Calculated properties

formula, symmetry, system, theory, remark, result, measured
tetragonal NbReTa(110), I4mm, -, GGA-PBEsol, -, work function 4.57 eV, -
orthorhombic ordered W₀.₅Mo₀.₅Ru, Pmm2, -, SCAN, -, calculated band gap 0.00 eV, -
orthorhombic Cu₂LiSn(001), Pmmn, -, r²SCAN, -, surface energy 0.75 J/m², -
HfNb2Sn, P42/mmc, (111) surface, GGA-PBEsol, -, work function 3.88 eV, -
orthorhombic AlGeY, Cmcm, -, "Meep, on r²SCAN", -, wire-grid extinction ratio at 365 nm 35.9 dB; wire-grid transmittance at 365 nm 66 %, -
rhombohedral Ba₂CrNiO₁₂Os₂Sr₂, R-3m, -, r²SCAN, -, bulk modulus 166 GPa, -
cubic Ag₃Sn, Pm-3m, -, G0W0@r²SCAN, -, lifetime of electrons at 2 eV by G0W0 14.9 fs; inelastic mean free path of electrons at 2 eV by G0W0 19.2 nm; inelastic mean free path of electrons at 5 eV by G0W0 4.1 nm; lifetime of holes at 2 eV by G0W0 11.5 fs; inelastic mean free path of holes at 2 eV by G0W0 8.0 nm, -
rhombohedral CaTiO₃ (calcium titanium trioxide), R3c, -, r²SCAN, without LO-TO splitting, highest zone-center phonon 831 cm⁻¹, -
α-quartz silicon(IV) oxide, P3₁21, -, r²SCAN, -, formation energy -3.02 eV per atom, "formation enthalpy = -910.6 kJ/mol (298.15 K, CODATA key value)"
rhombohedral Be₃V₂O₈ (beryllium orthovanadate), R3, -, r²SCAN, -, calculated band gap 3.50 eV, -
tetragonal Fe₈K₅Te₁₀, I4/m, -, r²SCAN, -, bulk modulus 27 GPa, -
cubic In₂N₄W, Fd-3m, "temperature: 300, grain: 20", Boltzmann equation in r²SCAN+rVV10, -, "mean lattice thermal conductivity at 300 K by the Boltzmann equation in r2SCAN 22.08 W/(m K); lattice thermal conductivity in its worst direction at 300 K by the Boltzmann equation in r2SCAN 22.08 W/(m K); ratio of the best direction's lattice thermal conductivity to the worst's at 300 K by the Boltzmann equation in r2SCAN 1.00; mean width of the phonons, as a share of their frequency, at 300 K by the Boltzmann equation in r2SCAN 1.36 %; share of the lattice thermal conductivity that is tunnelling between modes at 300 K by the Boltzmann equation in r2SCAN 1.95 %; mean lattice thermal conductivity in r2SCAN with dispersion forces at 300 K in grains of 20 nm 4.8 W/(m K)", -
trigonal Sc₄Te₇Tl, P-3m1, -, r²SCAN, -, density 5.62 g/cm³; energy above competing phases 61 meV/atom; cohesive energy 4.04 eV/atom; states at Fermi level 0.22 per eV per atom, -
orthorhombic ordered Mg₀.₅Zn₀.₅S, Pna2₁, -, Boltzmann equation in the hybrid HSE06, -, "share of the lattice thermal conductivity that is tunnelling between modes at 300 K by the Boltzmann equation in HSE06 1.34 %; ratio of the best direction's lattice thermal conductivity to the worst's at 300 K by the Boltzmann equation in HSE06 1.09; lattice thermal conductivity in its worst direction at 300 K by the Boltzmann equation in HSE06 12.34 W/(m K); mean width of the phonons, as a share of their frequency, at 300 K by the Boltzmann equation in HSE06 1.01 %; mean lattice thermal conductivity in HSE06 at 300 K 12.9 W/(m K)", -
cubic Co₂InSc, Fm-3m, "double counting: fixed, bands: r2scan, kelvin: 600", "r²SCAN+DMFT at 600 K with a fixed double counting, paramagnetic, with an assumed rate for phonons", with mostly assumed scattering, resistivity at 600 K by DMFT 97 μΩ cm, -
Sr2Ir, Fm-3m, (331) surface, r²SCAN, -, work function 2.58 eV, -
tetragonal BrH₄K₃Ni, P4/nmm, temperature: 300, Boltzmann equation in r²SCAN, -, "mean lattice thermal conductivity in r2SCAN at 300 K 1.3 W/(m K); lattice thermal conductivity in its worst direction at 300 K by the Boltzmann equation in r2SCAN 0.97 W/(m K); ratio of the best direction's lattice thermal conductivity to the worst's at 300 K by the Boltzmann equation in r2SCAN 1.50; mean width of the phonons, as a share of their frequency, at 300 K by the Boltzmann equation in r2SCAN 6.60 %; share of the lattice thermal conductivity that is tunnelling between modes at 300 K by the Boltzmann equation in r2SCAN 19.00 %", -
tetragonal As₂Mg, I4₁22, -, HSE, -, calculated least direct gap 1.49 eV, -
orthorhombic Cu₂Se₃Ti, C222, -, HSE, -, calculated band gap 1.50 eV, -
hexagonal MgMo₂N₃, P6₃/mmc, -, linear response in r²SCAN, -, electron-phonon coupling λ 0.61, -
KAu8Ga14, I4mm, -, r²SCAN+rVV10, -, volume 19.2 Å³ per atom, -
ZrTe3, P21/m, -, r²SCAN+D4, -, shear modulus 17 GPa; Young's modulus 43 GPa, -
cubic Pb₃Sc, Pm-3m, -, r²SCAN, -, formation energy -0.17 eV per atom, -
orthorhombic C₄ScTi₃, Cmmm, -, r²SCAN, -, magnetic moment 0.00 μB per atom, -
trigonal AsMo₂Te₄, P-3m1, temperature: 300, Boltzmann equation in the hybrid HSE06+D3, k-mesh untested, mean lattice thermal conductivity at 300 K by the Boltzmann equation in HSE06 17.14 W/(m K); lattice thermal conductivity in its worst direction at 300 K by the Boltzmann equation in HSE06 1.92 W/(m K); ratio of the best direction's lattice thermal conductivity to the worst's at 300 K by the Boltzmann equation in HSE06 12.88, -
cubic VO (vanadium(II) oxide), Pm-3m, -, r²SCAN, -, bulk modulus 244 GPa, -
rocksalt yttrium monotelluride, -, -, r²SCAN+rVV10, -, bulk modulus 69 GPa, "bulk modulus = 67 GPa (powder, high-pressure energy-dispersive XRD)"
monoclinic ordered Zr₀.₅Ti₀.₅O₂, P2/c, -, r²SCAN, -, shear modulus 47 GPa; Young's modulus 130 GPa, "Zr0.5Ti0.5O2 (alloy, Pbcn): Young's modulus = 161 GPa (impulse excitation on ceramics of several porosities)"
orthorhombic B₆Nb₅Ni₂Re, Amm2, -, r²SCAN, -, bulk modulus 284 GPa, -
tetragonal ordered Mg₀.₅Cd₀.₃₇₅Zn₀.₁₂₅Te, P-4, -, r²SCAN, -, electronic permittivity by r2SCAN 6.07, -
rhombohedral Al₄RhSi₂Sr, R-3m, -, r²SCAN, -, formation energy -0.50 eV per atom, -
orthorhombic Cs₂CuTe₄V, Pca2₁, -, HSE, -, calculated band gap 1.49 eV, -